Computed values

r²SCAN gives PdAg2Au6 [C2/m] an atomic volume of 17.7 Å³/atom. r²SCAN+rVV10 gives Rb5CeO4 [Cmmm] an atomic volume of 29.2 Å³/atom. r²SCAN predicts that HfBe5 [P6/mmm] has an atomic volume of 10.1 Å³/atom. r²SCAN gives ScGaAl [P-6m2] an atomic volume of 17.7 Å³/atom. r²SCAN predicts that Hf2(AsO4)2(SO4) [Cc] has an atomic volume of 16.2 Å³/atom. r²SCAN predicts that La5In4 [C2/m] has an atomic volume of 33.6 Å³/atom. r²SCAN+rVV10 predicts that Cs3CaMg2Br9 [P-3m1] has an atomic volume of 32.3 Å³/atom. r²SCAN gives CeSi [Pnma] an atomic volume of 24.4 Å³/atom. Experiment gives it a volume of 24.42 Å³/atom (diffraction).